Calculations on monoclinic C₂H₆CoO₆ (P2₁/c) with hybrid DFT (HSE06) yield a magnitude of the largest Co magnetic moment within atomic spheres of 2.65 μB. With hybrid DFT (HSE06), we obtain for Cs2LiRuH6 (P-3m1) a magnitude of the largest Ru magnetic moment within atomic spheres of 0.52 μB. With hybrid DFT (HSE06), we obtain for monoclinic RbNiPaTe₃ (P2₁/m) a magnitude of the largest Ni magnetic moment within atomic spheres of 0.87 μB and a magnitude of the largest Pa magnetic moment within atomic spheres of 0.73 μB. With hybrid DFT (HSE06), we obtain for monoclinic Rb₂PtF₈ (C2/m) a magnitude of the largest F magnetic moment within atomic spheres of 0.48 μB and a magnitude of the largest Pt magnetic moment within atomic spheres of 0.44 μB. With hybrid DFT (HSE06), we obtain for Rb2Li2BaF7 (I4/mmm) a magnitude of the largest F magnetic moment within atomic spheres of 0.24 μB. Experimentally, NiTiO3 (trigonal, R-3) has an ordered moment of 2.2 μB (for Ni, 4.2 K). With hybrid DFT (HSE06), we obtain for LiNbO3-type NiTiO₃ a magnitude of the largest Ni magnetic moment within atomic spheres of 1.69 μB. With hybrid DFT (HSE06), we obtain for rhombohedral TlCeBr₆ (R-3) a magnitude of the largest Ce magnetic moment within atomic spheres of 0.95 μB. With hybrid DFT (HSE06), we obtain for tetragonal CoTa₂O₆ (P4₂/mnm) a magnitude of the largest Co magnetic moment within atomic spheres of 2.64 μB. Calculations on trigonal SrMgRu₂O₈ (P-3m1) with hybrid DFT (HSE06) yield a magnitude of the largest Ru magnetic moment within atomic spheres of 0.81 μB and a magnitude of the largest O magnetic moment within atomic spheres of 0.27 μB. Experiment gives Cs3Fe2Cl9 (P63/mmc) an ordered moment of 4.23 μB (for Fe, at 1.6 K, by neutron diffraction, on a powder). With hybrid DFT (HSE06), we obtain for hexagonal Cs₃Fe₂Cl₉ (P6₃/mmc) a magnitude of the largest Fe magnetic moment within atomic spheres of 4.05 μB and a magnitude of the largest Cl magnetic moment within atomic spheres of 0.14 μB. Calculations on Cs2VF6 (Cmcm) with hybrid DFT (HSE06) yield a magnitude of the largest V magnetic moment within atomic spheres of 0.76 μB. With hybrid DFT (HSE06), we obtain for trigonal SrRhV₂O₈ (P-3m1) a magnitude of the largest Rh magnetic moment within atomic spheres of 0.55 μB.